{"formula": "LaPdAuSn2", "sg": "P-1", "case": "neutral Pd-on-Au antisite, 30-atom cell", "xc": "GGA-PBEsol", "average DOS within approximately ±0.4 eV of the Fermi level [states/eV per atom]": 0.459}
{"formula": "(110) monoclinic Nb2LaO6 surface", "sg": "C2/m, No. 12", "case": "7.3 Å thick layer", "xc": "PBEsol+DMFT", "theoretical bandgap energy [eV]": 0.87}
{"formula": "In2PdZr", "case": "thin film exposing the (001) face, film thickness ~10 Å, plane indexed on the ordered lattice, Tl replacing the outermost In atoms", "xc": "HSE", "work function [eV]": 4.14}
{"formula": "(010) orthorhombic Rh5Si3 surface", "sg": "Pbam, No. 55", "case": "10.1 Å thick layer", "xc": "r²SCAN", "E_surf [J m-2]": 2.02}
{"formula": "(010) fergusonite lutetium niobate surface", "sg": "C2/c, No. 15", "case": "10.8 Å thick layer", "xc": "HSE", "theoretical smallest valence-to-conduction band gap at the same k-point [eV]": 5.108}
{"formula": "ScBiS2", "sg": "C2/c", "case": "(010) surface, 9.1 Å film", "xc": "HSE", "work function [eV]": 4.41}
{"formula": "tetragonal NbSiSe", "sg": "P4/nmm, No. 129", "case": "zinc replacing silicon (Zn_Si), on 1 of 8 sublattice sites", "xc": "DFT-LDA", "remark": "doubtful: it includes the strain energy of another functional's geometry", "substitution energy E_sub [eV]": 0.70}
{"formula": "monoclinic ordered HfSe1.2Te0.8", "sg": "Cm, No. 8", "case": "2D sheet, layer count 2", "xc": "vdW-DF2", "work function [eV]": 5.15}
{"formula": "triclinic ordered GaTe0.375Se0.125S0.5", "sg": "P1, No. 1", "case": "neutral interstitial gallium (Ga_i), pure-element reservoirs, 32-atom supercell", "xc": "vdW-DF", "remark": "doubtful: it includes the strain energy of another functional's geometry", "energy of formation [eV]": 1.62}
{"formula": "Nb2GaC MAX phase", "sg": "P63/mmc", "xc": "optPBE-vdW", "average DOS within approximately ±0.2 eV of the Fermi level [states/eV per atom]": 0.448}
{"formula": "monoclinic Rh2MnTeO8", "sg": "P2/m, No. 10", "case": "neutral helium in an interstitial position (He_i), pure-element reservoirs, 24-atom supercell", "xc": "HSE", "remark": "doubtful: it includes the strain energy of another functional's geometry", "energy of formation [eV]": 2.00}
{"formula": "CdSn3Te4", "sg": "P4/mmm", "case": "Sb substituting for Sn (site 1 of 2), 1 in 12", "xc": "DFT-LDA", "remark": "doubtful", "average DOS within approximately ±0.4 eV of the Fermi level [states/eV per atom]": 0.214}
{"formula": "tetragonal ZrLaGe", "sg": "P4/nmm, No. 129", "case": "neutral missing zirconium atom (v_Zr), 24-atom supercell", "xc": "r²SCAN", "mean outward displacement of first-shell atoms from the defect site [angstrom]": -0.095, "maximum change in position of a host atom [angstrom]": 0.377}
{"formula": "(100) tetragonal Mn2LuGe2 surface", "sg": "I4/mmm, No. 139", "case": "3.8 Å thick layer", "xc": "PBEsol+SOC", "magnetization M [μ_B/atom]": 1.12}
{"formula": "tetragonal Nb3Ge2", "sg": "P4/mbm, No. 127", "xc": "PBEsol+DMFT", "largest long-lived d-shell local moment in the paramagnetic state [Bohr magnetons]": 0.121, "max. instantaneous d moment [Bohr magnetons]": 1.733, "quasiparticle mass renormalization": 1.106}
{"formula": "triclinic Mo2W2Ta3", "sg": "P-1, No. 2", "xc": "GGA-PBEsol", "average DOS within approximately ±0.2 eV of the Fermi level [states/eV per atom]": 0.568}
{"formula": "(001) cubic manganese dioxide surface", "sg": "Fd-3m, No. 227", "case": "6.0 Å thick layer", "xc": "GGA-PBEsol", "remark": "not the ground state", "work function [eV]": 5.67, "lab value": "MnO2 (β, P42/mnm): work function 5.38 eV (pyrolytic, n-type, high vacuum after heat treatment)"}
{"formula": "YSc4", "sg": "I4/mmm", "case": "neutral Y-on-Sc antisite (next to 12 Sc), 25-atom cell, Y-rich", "xc": "HSE", "remark": "doubtful: it includes the strain energy of another functional's geometry", "energy of formation [eV]": 0.22}
{"formula": "(10-11) rhombohedral Sr4Te3 surface", "sg": "R-3m, No. 166", "case": "11.9 Å thick layer", "xc": "DFT-LDA", "remark": "doubtful: it includes the strain energy of another functional's geometry", "E_surf [J m-2]": 0.77}
{"formula": "trigonal PtSeTe", "sg": "P-3m1, No. 164", "case": "neutral missing platinum atom (v_Pt) (next to 6 Te), pure-element reservoirs, 36-atom supercell", "xc": "r²SCAN", "remark": "doubtful: it includes the strain energy of another functional's geometry", "energy of formation [eV]": 2.45}
{"formula": "orthorhombic calcium zirconate", "case": "tantalum replacing calcium (Ta_Ca), on 1 of 8 sublattice sites", "xc": "GGA-PBEsol", "substitution energy E_sub [eV]": 5.63}
{"formula": "tetragonal uranium dibismuthide", "sg": "P4/nmm, No. 129", "xc": "GGA-PBEsol", "remark": "not the ground state", "ΔH_f [eV atom⁻¹]": 0.11, "lab value": "formation enthalpy -102.5 kJ/mol (298 K)"}
{"formula": "tetragonal ZnAgGd2", "sg": "P4/mmm, No. 123", "xc": "GGA-PBEsol", "atomic volume [Å3/atom]": 22.8}
{"formula": "trigonal In2Zn2Au4Ca3", "sg": "P-3m1, No. 164", "case": "neutral interstitial zinc (Zn_i), 33-atom supercell", "xc": "r²SCAN", "maximum change in position of a host atom [angstrom]": 0.122}
{"formula": "(010) monoclinic ordered Ta0.5Nb0.5NiAl2 surface", "sg": "Cm, No. 8", "case": "7.5 Å thick layer", "xc": "BEEF-vdW", "remark": "doubtful: it includes the strain energy of another functional's geometry", "E_surf [J m-2]": 1.99}
{"formula": "orthorhombic ordered TiBr0.5I2.5", "sg": "Amm2, No. 38", "case": "selenium replacing iodine (Se_I) (site 2 of 3), on 1 of 20 sublattice sites", "xc": "DFT-LDA", "net μ_spin per cell [Bohr magnetons]": 1.023, "highest spin magnetic moment among all atomic sites [Bohr magnetons]": 0.360}
{"formula": "cubic Cr23C6", "sg": "Fm-3m, No. 225", "case": "nitrogen replacing carbon (N_C), on 1 of 6 sublattice sites", "xc": "HSE03", "average DOS within approximately ±0.4 eV of the Fermi level [states/eV per atom]": 0.597}
{"formula": "LaFeCoB2", "sg": "I-4m2", "xc": "DFT-LDA", "remark": "doubtful: the average over energy may be far from the value at the Fermi level itself, and can even change the other way", "average DOS within approximately ±0.4 eV of the Fermi level [states/eV per atom]": 0.595}
{"formula": "rhombohedral TaZr3N4", "sg": "R-3m, No. 166", "case": "neutral zirconium-on-tantalum antisite (Zr_Ta), 32-atom supercell", "xc": "SG4", "average DOS within approximately ±0.4 eV of the Fermi level [states/eV per atom]": 0.340}
{"formula": "monoclinic AcLi3As2", "sg": "C2/m, No. 12", "xc": "HSE", "theoretical bandgap energy [eV]": 1.10}
{"formula": "CdZn3S4", "sg": "Cm", "case": "(010) surface, 3.9 Å film", "xc": "GAM", "theoretical smallest valence-to-conduction band gap at the same k-point [eV]": 3.051, "lab value": "Cd0.25Zn0.75S (alloy, P63mc): band gap 3.2 eV (film, optical absorption)"}
{"formula": "CaMg2Cu2", "sg": "C2/m", "case": "(001) surface, 10.0 Å film", "xc": "GGA-PBEsol", "work function [eV]": 3.32}